A sheet of HfS2 (+2.25% biaxial strain in its plane) was studied in SevenNet-0 (machine-learned potential), where its E_strain equals 9.907 meV atom⁻¹ and its average in-plane stress (tensile positive) equals 1.768 N/m.
Experiment gives InSe (P63/mmc) a band gap of 1.34 eV (12 K, photoluminescence). Within PBE+D3(BJ), beta-InSe is found to have a calculated electronic band gap of 0.40 eV.
Co4SiGe3 (R3, no. 146) (under biaxial strain of -1% in the (0001) plane) was studied in DFT (PBEsol), where its E_strain equals 2.887 meV atom⁻¹ and its avg. in-plane stress (+ = tension) equals -3.912 GPa.
B1 ScAs (under biaxial strain of -2% in the (001) plane) was studied in DFT (PBE), where its DOS near EF (about ±0.2 eV) equals 0.135 states/eV per atom, its E_strain equals 12.03 meV atom⁻¹ and its avg. in-plane stress (+ = tension) equals -4.834 GPa.
WMo3N4 (P3m1, no. 156) (P3m1-ordered, unlike-pair fraction 12%) was studied in PET-OMat-S (machine-learned potential), where its atomic volume equals 10.1 Å^3/atom.
Within DFT (PBEsol), a sheet of YCI (+0.75% uniaxial strain along a shortest lattice vector) is found to have an E_vac − EF of 4.46 eV.
Within DFT-LDA, Ba2TiRuO6 (P4/mmm, no. 123) (ε_biax = -1.5% in the (001) plane, all other strains zero) (remark: doubtful) is found to have a largest local spin magnetic moment μ_spin of 0.000 Bohr magnetons.
WMoIr3Al7 (P312) was studied in MACE-MPA-0 (machine-learned potential), where its lowest optical phonon frequency at Γ (imaginary shown as negative) equals 44.82 cm^-1.
Within SevenNet-l3i5 (machine-learned potential), NaAu2N (P4/mmm) is found to have a lowest optical phonon frequency at Γ (imaginary shown as negative) of 63.98 cm^-1.
A 2D sheet of HfSnSe2Te2 (+1.2% in-plane biaxial strain) was studied in DFT (PBEsol), where its E_vac − EF equals 5.67 eV.
Within AM05, Zr3O (R-3c, no. 167) (+1% [0001] uniaxial strain) (remark: doubtful) is found to have a DOS near EF (about ±0.2 eV) of 0.438 states/eV per atom.
As measured, CuSbS2 (Pnma) at ambient pressure has a band gap of 1.4 eV (powder, diffuse reflectance). Within DFT (PBEsol), CuSbS2 (R3m) (at 8 GPa) is found to have a calculated electronic band gap of 0.00 eV.
Within vdW-DF-cx, InSbTe3 (C2/m, no. 12) is found to have an atomic volume of 31.4 Å^3/atom.
Measurements on Hg2I2 (tetragonal, I4/mmm) find a formation enthalpy of -121.3 kJ/mol. HgI (F-43m, no. 216) was studied in rSCAN (remark: doubtful: it includes the strain energy of another functional's geometry), where its ΔEf equals -0.06 eV/atom.
Within DFT (PBEsol), Nb2N (P-3m1, no. 164) is found to have a DOS near EF (about ±0.2 eV) of 0.372 states/eV per atom and a mean Fermi velocity ⟨vF⟩ of 6.289 10⁵ m/s.
Within DFT (PBEsol), In4GaAl2P7 (R3m, no. 160) is found to have a calculated electronic band gap of 0.83 eV.
When ZrCo2 (Fd-3m) is measured, the density is 8.46 g/cm³. When ZrCo2 (MgCu2 type, Fd-3m) is measured, a = 6.935 Å. Within DFT (PBE), cubic Laves phase ZrCo2 (non-spin-polarized) is found to have a cell length a of 6.890 Å, a ρ_calc of 8.494 g/cc and an avg. NN distance rNN of 2.576 Å.
Measurements on unstrained TaTe4 (P4cc) find a volume of 28.89 Å³/atom (diffraction). TaTe4 (P4/mcc, no. 124) (under biaxial strain of -1.2% in the (001) plane) was studied in PET-MAD-S 1.6 (machine-learned potential), where its atomic volume equals 29.6 Å^3/atom.
Within DFT (PBE), cubic K3Bi (Fm-3m, no. 225) is found to have a modulus of rigidity (Hill average) of 5.92 GPa, a VRH-averaged elastic modulus E of 15.19 GPa, an elastic stiffness coefficient c11 of 14.21 GPa, an elastic stiffness coefficient c12 of 10.40 GPa, an elastic stiffness coefficient c44 of 12.04 GPa and a ν_VRH of 0.283.
Within DFT (r2SCAN), ReFePt2 (Pmmm, no. 47) (remark: not the ground state) is found to have a DOS near EF (about ±0.4 eV) of 0.827 states/eV per atom and a largest local spin magnetic moment μ_spin of 3.145 Bohr magnetons.
MgCdSSe (Pmm2, no. 25) was studied in DFT (r2SCAN), where its atomic volume equals 25.7 Å^3/atom.
Within PET-OMat-S (machine-learned potential), TlRbH2 (P4/mmm, no. 123) is found to have an elastic stiffness coefficient c11 of 46.82 GPa, an elastic stiffness coefficient c12 of 4.54 GPa, an elastic stiffness coefficient c13 of 1.18 GPa, an elastic stiffness coefficient c33 of 57.00 GPa and an elastic stiffness coefficient c44 of 0.07 GPa.
Within DFT (PBE), Ta2NbVO10 (Pm, no. 6) (+1.5% [001] uniaxial strain) is found to have an atomic volume of 13.8 Å^3/atom.
Within DFT (r2SCAN), Nb3MoO6 (R3) is found to have a cell length a of 4.882 Å, a c-axis length of 16.43 Å, a ρ_calc of 6.911 g/cc, an avg. NN distance rNN of 2.091 Å, a shortest bond length from O to its first coordination sphere of 2.086 Å and a largest O–ligand distance in the first coordination shell of 2.164 Å.
Cd3ZnSe4 (Pm, no. 6) was studied in CHGNet 0.3.0 (machine-learned potential), where its lowest optical phonon frequency at Γ (imaginary shown as negative) equals 18.63 cm^-1.
Ga2AlSbAs2 (Cm, no. 8) was studied in PET-MAD-S 1.6 (machine-learned potential), where its atomic volume equals 24.8 Å^3/atom.
Within DFT (PBEsol), HfZrGe2Se8 (Pmm2, no. 25) (at 7.5 GPa) is found to have an atomic volume of 20.7 Å^3/atom.
TaSSe (P-3m1, no. 164) (P-3m1-ordered, unlike-pair fraction 10%) was studied in PBE+D3(BJ), where its atomic volume equals 19.8 Å^3/atom.
PbCd4S4Se (I-4m2, no. 119) (under biaxial strain of +1.5% in the (100) plane) was studied in DFT-LDA, where its c-axis length equals 30.69 Å, its ρ_calc equals 5.355 g/cc, its avg. NN distance rNN equals 2.557 Å, its shortest bond length from S to its first coordination sphere equals 2.516 Å, its largest S–ligand distance in the first coordination shell equals 2.805 Å and its (100) out-of-plane strain equals -1.662 %.
Within DFT (PBE), Cd5Se2Te3 (I-4m2) (at 4 GPa) is found to have a relative volume change of -8.075 %.
Experimentally, unstrained CdCr2S4 (spinel, Fd-3m) has an optical gap of 1.6 eV (300 K, approximate). spinel CdCr2S4 (Fd-3m) (+1% biaxial strain in the (001) plane, other dimensions held) was studied in hybrid DFT (HSE06), where its calculated electronic band gap equals 1.98 eV.
Within DFT (r2SCAN), IrCo2Al6 (P4/mmm, no. 123) (at 4 GPa) is found to have a DOS near EF (about ±0.2 eV) of 0.389 states/eV per atom.